| Formula | Symmetry | Case | Method | Debye temperature from elastic constants [K] | observed |
|---|---|---|---|---|---|
| tetragonal ordered Zn₀.₅Hg₀.₅S | P4̄m2 | - | DFT-PBE | 199.5 | - |
| trigonal BAlAsN | P3m1 | - | DFT-PBEsol | 698.3 | - |
| 4H-Si | P63/mmc | - | DFT (LDA) | 639.2 | Si (phase not stated): Debye temperature = 645 K (low temperature limit) |
| tetragonal ordered Ba₀.₅Sr₀.₅WO₄ | I4̄ | - | DFT-PBEsol | 279.7 | - |
| AgTlSe2 | R-3m | - | PET-OMat-S (machine-learned potential) | 157.8 | - |
| Sn5GeSi2 | Cm | - | GFN1-xTB (tight binding) | 209.8 | - |
| AgCu3O2 | R-3m | - | DFT-PBEsol | 178.8 | - |
| RbLaOSe | Pmm2 | - | DFT-PBE | 176.3 | - |
| trigonal Ge₅Si₇ | P3m1 | - | DFT-r2SCAN | 496.4 | - |
| cubic TiSiO₄ | F4̄3m | - | DFT-r2SCAN | 471.2 | - |
| tetragonal ordered Ta₀.₅Nb₀.₅C | P4/mmm | - | DFT-PBEsol | 640.2 | - |
| trigonal MgZn₂Se₃ | P3m1 | - | DFT-PBEsol | 255.6 | - |
| monoclinic HfO2 | P21/c | - | SevenNet-l3i5+D3(BJ) (machine-learned potential) | 450.0 | Debye temperature = 484 K (polycrystal, from elastic constants, from sonic-resonance elastic moduli) |
| orthorhombic Pd₃CuSn₂ | Immm | - | DFT-PBE | 209.9 | - |
| LuHgSn | F-43m | - | DFT-PBEsol | 51.84 | - |
| tetragonal CuGeSeTe | P4/mmm | - | DFT-PBEsol | 275.6 | - |
| orthorhombic In₂GaSb₂As | Imm2 | - | MACE-MPA-0 (machine-learned potential) | 205.8 | - |
| trigonal AlWN₂ | P3̄m1 | - | DFT-PBEsol | 700.9 | - |
| trigonal ordered Mg₀.₂₅Cd₀.₂₅Zn₀.₅Te | P3m1 | - | DFT-PBE | 185.8 | - |
| bct Sn | I4/mmm | - | DFT-PBEsol | 152.9 | Sn (I41/amd): Debye temperature = 200 K (compiled low-temperature limit) |
| tetragonal ordered In₀.₅Ga₀.₅Se | P4/mmm | - | DFT-PBEsol | 219.1 | - |
| cubic Co₃Fe | Pm3̄m | - | DFT-PBE | 470.4 | - |
| tetragonal SnSi₂ | I4̄m2 | - | DFT-r2SCAN | 398.8 | - |
| orthorhombic PbCaO₂ | Pmma | - | revPBE | 272.3 | - |
| tetragonal TiNbC₂ | P4/mmm | - | DFT-PBEsol | 859.4 | - |
| hexagonal ordered LiBeAs₀.₅Sb₀.₅ | P6̄m2 | - | DFT-PBEsol | 372.8 | - |
| monoclinic ordered Sn₀.₂Ge₀.₄Si₀.₄ | Cm | - | MACE-MPA-0 (machine-learned potential) | 308.3 | - |
| Mo2Pd3 | Cmcm | - | EAM (force field) | 218.8 | - |
| rhombohedral HfCu | R3̄m | - | PET-OMAD-S (machine-learned potential) | 206.6 | - |
| TaSi2 | I4/mmm | - | DFT-PBEsol | 545.0 | TaSi2 (P6222): Debye temperature = 552 K (from elastic constants, resonant ultrasound) |
| monoclinic Ga₂NbSbO₈ | Cm | - | DFT-PBEsol | 478.6 | - |
| monoclinic YGa₂AlN₄ | P2/m | fixed YSc₂AlN₄ cell | DFT (LDA) | 491.8 | - |